Calculated properties

Task: estimate the DFT-PBEsol result for Ti5Co11 (space group P4mm).
Answer: heat of formation -0.25 eV/atom

Task: estimate the DFT-r2SCAN result for orthorhombic ordered AlP0.25As0.75 (space group Pmm2) (-0.8% isotropic strain within the (001) plane).
Answer: cell volume per atom 22.0 Å³/atom

Task: estimate the DFT (LDA) result for cubic MgAuSn (space group F-43m) (same cell size and shape as MgCuSn).
Answer: density of states N(E) averaged over approximately EF ± 0.2 eV 0.301 states/eV per atom and ⟨vF⟩ 11.01 10⁵ m/s

Q: What does PET-OMAD-S (machine-learned potential) give for hexagonal tungsten mononitride (space group P-6m2)?
A: The cell volume per atom is 10.1 Å³/atom.
As measured, WN (P-6m2) has a volume of 10.23 Å³/atom (diffraction).

Q: What does revTPSS give for Cu2InGaO4 (space group P2/m)?
A: The me* is 0.48 m_e.

Q: What does DFT-PBE give for half-Heusler ScPdSb (space group F-43m) (+2.25% biaxial strain in the (110) plane, other dimensions held)?
A: The strain-induced change in total energy is 14.82 meV/atom and the mean in-plane stress σ∥ (positive = tensile) is 4.534 GPa.

Q: What does DFT-r2SCAN give for orthorhombic ordered Zr0.25Ti0.75O2 (space group Cmmm)?
A: The heat of formation is -3.39 eV/atom.

Q: What does PBE+U give for trigonal Li2Fe2B2O7 (space group P-31c)?
A: The heat of formation is -2.22 eV/atom.

Task: estimate the rigid-ion Morse (force field) result for rhombohedral BaSc2ZrO6 (space group R32).
Answer: cell volume per atom 13.2 Å³/atom

Q: What does DFT (LDA) give for a sheet of HfTiSe10?
A: The average distance from each atom to its closest neighbor is 2.514 angstrom, the out-of-plane distance between the outermost atoms is 4.840 angstrom, the lattice parameter a is 3.570 angstrom, the b-axis lattice constant is 12.03 angstrom and the average distance from the Ti site to its 8 nearest neighbors is 2.595 angstrom.

Q: What does TPSS give for trigonal AuInSeTe (space group P3m1)?
A: The heat of formation is -0.12 eV/atom.

Task: estimate the rev-vdW-DF2 result for trigonal BaSnCO (space group P3m1) (same cell size and shape as PbSnCO).
Answer: average distance from each atom to its closest neighbor 2.208 angstrom and average distance from the Ba site to its 3 nearest neighbors 2.395 angstrom

Task: estimate the LAK result for orthorhombic LaAsTe (space group Pnma).
Answer: calculated bandgap 0.31 eV

Task: estimate the DFT (LDA) result for monoclinic NaLiAs2Se4 (space group Cm) (+1% axial strain in the [010] direction).
Answer: orientationally averaged effective hole mass (harmonic average) 0.470 m_e

Q: What does DFT-PBEsol give for trigonal LuYO3 (space group P3m1)?
A: The cell volume per atom is 12.9 Å³/atom.

Task: estimate the DFT-PBE result for a two-dimensional (2D) nanosheet of molybdenum disulphide (uniaxial strain εxx = +1.5%, x ∥ shortest lattice vector) (remark: without LO-TO splitting).
Answer: highest Γ-point phonon frequency 456 cm⁻¹

Q: What does GW (G₀W₀@PBE) give for B3 aluminum antimonide?
A: The calculated bandgap is 1.66 eV.
Experimentally, it has a band gap of 1.58 eV (zincblende, 300 K).

Q: What does DFT-PBE give for fluorite-type iridium oxide?
A: The density of states N(E) averaged over approximately EF ± 0.2 eV is 0.465 states/eV per atom, the ⟨vF⟩ is 4.600 10⁵ m/s and the ΔE (vs. Pa-3 phase) is 325.4 meV/atom.

Task: estimate the PET-OMAD-S (machine-learned potential) result for triclinic K4PbO4 (space group P-1) (1 GPa).
Answer: cell volume per atom 20.1 Å³/atom
In experiments on K4PbO4 (P-1) at ambient pressure, the volume is 20.79 Å³/atom (diffraction).

Task: estimate the DFT-PBE result for rhombohedral ordered In0.5Ga0.5N (space group R3m) (remark: doubtful: the gap is so narrow that the bands may be crossed or inverted).
Answer: calculated bandgap 0.09 eV
In experiments on In0.5Ga0.5N (alloy, wurtzite, P63mc), the band gap is 1.75 eV (film, 295 K, optical absorption).

Task: estimate the DFT-PBEsol result for GeC (space group P3m1).
Answer: wavenumber of the lowest-lying optical phonon at the Brillouin zone centre (negative if imaginary) 56.96 cm⁻¹, average high-frequency dielectric constant 8.079, directionally averaged long-wavelength refractive index 2.842 and birefringence Δn (ne − no) 0.038

Q: What does optB88-vdW give for cubic CuAl3 (space group Pm-3m)?
A: The heat of formation is -0.04 eV/atom.

Q: What does DFT-PBEsol give for orthorhombic tridymite (SiO2) (space group C2221) (-1% uniaxial strain along [100])?
A: The calculated direct band gap is 5.542 eV.
In the lab, unstrained SiO2 (P42/mnm) shows an optical gap of 8.75 eV (single crystal, 290 K, optical absorption threshold).

Q: What does PBE+U give for NiO (space group R-3m) (+1.5% uniaxial strain along [11-20])?
A: The net spin moment is 0.00 μB/atom.

Q: What does RPBE give for hexagonal strontium hydride chloride (space group P6_3/mmc)?
A: The me* is 0.68 m_e.

Q: What does PBE+D3(BJ) give for monoclinic CdGeI4 (space group Pm) (-2.25% axial strain in the [010] direction)?
A: The strain-induced change in total energy is 2.126 meV/atom and the σ_uniaxial (tensile > 0) is -0.865 GPa.

Task: estimate the rev-vdW-DF2 result for tetragonal Mg2CdSnO4 (space group P4mm).
Answer: lattice parameter a 3.918 angstrom, c-axis length 7.457 angstrom, ρ 4.987 g/cm^3 and average distance from each atom to its closest neighbor 2.082 angstrom

Q: What does GFN1-xTB (tight binding) give for trigonal titanium dioxide (space group P3_221)?
A: The wavenumber of the lowest-lying optical phonon at the Brillouin zone centre (negative if imaginary) is 37.67 cm⁻¹.

Task: estimate the rev-vdW-DF2 result for GaCBr (space group P-3m1) (on the lattice of GaCI).
Answer: density of states N(E) averaged over approximately EF ± 0.2 eV 0.145 states/eV per atom

Task: estimate the PBE0@PBE result for rhombohedral InAlO3 (space group R3c) (+4.5% isotropic strain within the (0001) plane).
Answer: calculated direct band gap 3.914 eV

Q: What does PBE+D3(BJ) give for MoTe4Br (space group P-1) (at 4 GPa)?
A: The calculated direct band gap is 0.479 eV.

Task: estimate the DFT-PBEsol result for HfO2 (space group Pca21) (-1% biaxial strain in the (001) plane) (remark: doubtful).
Answer: strain-induced change in total energy 3.663 meV/atom